DFT results

DFT-PBEsol predicts that As2HfPdSr (I-4m2) has a lowest optical-branch frequency at the BZ center (negative for an imaginary mode) of 70.13 cm⁻¹. PBEsol on HSE06 bands+SOC gives AlCNSi (P3m1) (uniaxial [11-20] strain of -0.8%) a directionally averaged electron mobility at 300 K of 466.4 cm² V⁻¹ s⁻¹, a μ_n (∥ stress, 300 K) of 424.5 cm² V⁻¹ s⁻¹, a mean electron mobility transverse to the applied stress at 300 K of 487.3 cm² V⁻¹ s⁻¹, a 300 K hole mobility μ_p, avg. over crystal directions of 128.1 cm² V⁻¹ s⁻¹ and a μ_p (∥ stress, 300 K) of 273.7 cm² V⁻¹ s⁻¹. DFT-HSE06 gives BaBe2P2 (I4/mmm) (remark: doubtful: it includes the strain energy of another functional's geometry) a ΔE_f of -0.83 eV per atom. DFT-PBEsol gives Ti4FeZn (P4/mmm) a DOS near E_F (about ±0.4 eV) of 0.831 states/eV per atom. SCAN predicts that rubidium dibromoiodide (RbIBr2) (R-3m) (at the lattice parameters of CsIBr2) has a calculated E_gap of 2.03 eV. DFT-HSE06 predicts that Ru3Ta2 (I4/mmm) (remark: doubtful: it includes the strain energy of another functional's geometry) has a ΔE_f of -0.45 eV per atom. DFT-r2SCAN predicts that MgHfCoGa (F-43m) (remark: doubtful: a missing or small moment may come from starting with too little spin, or none) has a ΔE_f of -0.16 eV per atom. DFT-PBEsol gives AlBN2 (Pmc21) (P = 4 GPa) a calculated E_gap of 3.93 eV. SevenNet-0 (machine-learned potential) gives gadolinium oxyfluoride (GdOF) (P4/nmm) a cell volume per atom of 12.5 Å^3/atom. DD-PBE0 predicts that 2H-tungsten disulphide (sheared by +1.12% between the [11-20] and [0001] axes) has a calculated E_gap of 1.55 eV. Measurements on unstrained WS2 (2H, P63/mmc) find a band gap of 1.3 eV (bulk). PET-OMat-S (machine-learned potential) gives zinc thioaluminate (ZnAl2S4) (P-42m) a cell volume per atom of 21.0 Å^3/atom. In the lab, ZnAl2S4 (Fd-3m) shows a volume of 17.88 Å³/atom (diffraction). vdW-DF-cx predicts that SSc2Se2 (Immm) (-1.5% (001) biaxial strain) has a calculated E_gap of 0.24 eV.